Simulation summary

[SevenNet-0+D3(BJ) (machine-learned potential)] ordered Sn0.25Ge0.25Si0.5O2 in No. 35: lowest optical phonon at the zone centre (negative if imaginary) = 156.7 cm⁻¹
[r2SCAN+D3(BJ)] SrHg2SnO5 in P3m1: volume = 13.7 Å³/atom
[GGA-PBE] half-Heusler BiNiSc: lattice constant a = 6.250 Å, density = 8.505 g/cm³, mean distance to the nearest neighbour = 2.706 Å, shortest distance from Bi to its first shell of neighbours = 2.706 Å, longest distance from Bi to its first shell of neighbours = 2.706 Å; vs measured: a = 6.19 Å (half-Heusler (MgAgAs type), single crystal, X-ray diffraction)
[GGA-PBEsol] La2NiO4 in I4/mmm, at 2 GPa: net moment = 0.16 μB/atom
[r²SCAN] GePt4V in No. 187, +2.4% (0001) biaxial strain: spin polarisation near the Fermi level = 42.93 %, largest spin moment on one atom = 1.717 μB, energy relative to the unstrained cell = 20.40 meV/atom, mean in-plane stress, positive in tension = 8.732 GPa
[GGA-PBEsol] ordered CdS0.5Se0.5 in No. 115, +3% (001) biaxial strain: strain normal to the (001) plane = -4.580 %
[GGA-PBE] CaAu2O4 in I41/a: calculated smallest direct gap = 1.696 eV
[r²SCAN] wurtzite InN in P63mc, -0.75% biaxial strain in the (11-20) plane (remark: doubtful: so small a gap may close between the k-points): calculated band gap = 0.08 eV; vs measured: unstrained InN (P63mc): band gap 0.7 eV (300 K, direct)
[WC] cubic perovskite F3KNi, -0.8% (001) biaxial strain (remark: doubtful): calculated band gap = 0.00 eV; vs measured: unstrained F3KNi (cubic perovskite, Pm-3m): band gap 6.2 eV (approximate value)
[GGA-PBE] rock-salt ZrN in Fm-3m (remark: without LO-TO splitting): top optical phonon = 477 cm-1
[PET-OMat-S (machine-learned potential)] intermetallic FePdNi2 in No. 123: energy of formation = -0.06 eV/atom
[GFN1-xTB (tight binding)] Mo4SSe7 in P3m1, -0.8% biaxial strain in the (0001) plane (remark: doubtful: it relaxed to a cell whose proportions differ from the given one's by over 8%): volume = 19.7 Å³/atom
[GGA-PBE] intermetallic FeAg3 in No. 221 (remark: not the ground state): density = 9.383 g/cm³, mean distance to the nearest neighbour = 2.874 Å, lattice constant a = 4.065 Å, mean distance from the Fe site to its 12 nearest neighbours = 2.874 Å
[HSE06@PBE] ordered W0.25Mo0.75Se0.75Te1.25 in No. 156, +3.38% shear, axes [1-100] and [0001]: calculated smallest direct gap = 1.065 eV
[r²SCAN] yttrium aluminum nitride YAlN2 in No. 12: calculated smallest direct gap = 2.397 eV
[GGA-PBEsol] AgCl6CsKSb in No. 129: mean electron mass = 0.35 m_e
[r²SCAN] ordered ZnS0.6Se0.4 in No. 8, [001] axis strained uniaxially by +1%: lattice constant a = 12.90 Å, lattice constant b = 3.880 Å, lattice constant c = 9.620 Å, density = 4.622 g/cm³, mean distance to the nearest neighbour = 2.361 Å, shortest distance from S to its first shell of neighbours = 2.338 Å
[GFN1-xTB (tight binding)] Si5Ge4Sn in R3m, at 4 GPa: volume = 22.6 Å³/atom
[r2SCAN+rVV10] tin cadmium sulfide SnCdS2 in No. 99, under 2 GPa: volume = 22.6 Å³/atom
[r²SCAN] GaO7PSr3 in No. 186 (remark: doubtful: it includes the strain energy of another functional's geometry): energy of formation = -2.80 eV/atom
[HSE] CGa2S in No. 156, lattice fixed to that of Al2CS: calculated band gap = 2.00 eV
[GGA-PBEsol] rubidium gold selenide RbAuSe in No. 63, +1.6% (100) biaxial strain: lowest optical phonon at the zone centre (negative if imaginary) = 10.85 cm⁻¹, mean electronic relative permittivity = 4.736, long-wavelength refractive index (mean over directions) = 2.176
[PET-OMAD-S (machine-learned potential)] Ta3SiC4 in P-43m: volume = 13.0 Å³/atom
[GGA-PBEsol] ordered ScIn0.5Ga0.5O3 in No. 146, -1.2% (0001) biaxial strain: energy relative to the unstrained cell = 3.879 meV/atom, mean in-plane stress, positive in tension = -4.312 GPa
[GGA-PBEsol] B20 CoSi (remark: doubtful: it includes the strain energy of another functional's geometry): energy of formation = -0.70 eV/atom; vs measured: formation enthalpy -24 kcal/mol (FeSi type)
[WC] intermetallic TiV in No. 221 (remark: doubtful: it includes the strain energy of another functional's geometry): energy relative to the P-6m2 structure = -87.16 meV/atom
[GGA-PBE] copper mercury carbide Cu3HgC in No. 221, -2.4% (001) biaxial strain: volume = 12.5 Å³/atom
[GGA-PBEsol] Zr3N in R-3c, -0.75% biaxial strain in the (0001) plane: density of states at the Fermi level = 0.832 states/eV per atom, energy relative to the unstrained cell = 1.638 meV/atom, mean in-plane stress, positive in tension = -1.896 GPa
[GGA-PBEsol] Pb5C3Ge2 in R3m, at 2.5 GPa: lattice constant a = 3.634 Å, lattice constant c = 57.10 Å, density = 9.289 g/cm³, mean distance to the nearest neighbour = 2.436 Å, mean distance from the Pb site to its first shell of neighbours = 2.430 Å
[MACE-MPA-0 (machine-learned potential)] CHfMoN in No. 156 (remark: without LO-TO splitting): top optical phonon = 534 cm-1
[EAM (force field)] intermetallic CoPtPdNi in No. 65: lowest optical phonon at the zone centre (negative if imaginary) = 67.79 cm⁻¹
[rev-vdW-DF2] ordered W0.5Mo0.5STe in No. 187, +0.5% (10-10) biaxial strain: volume = 21.5 Å³/atom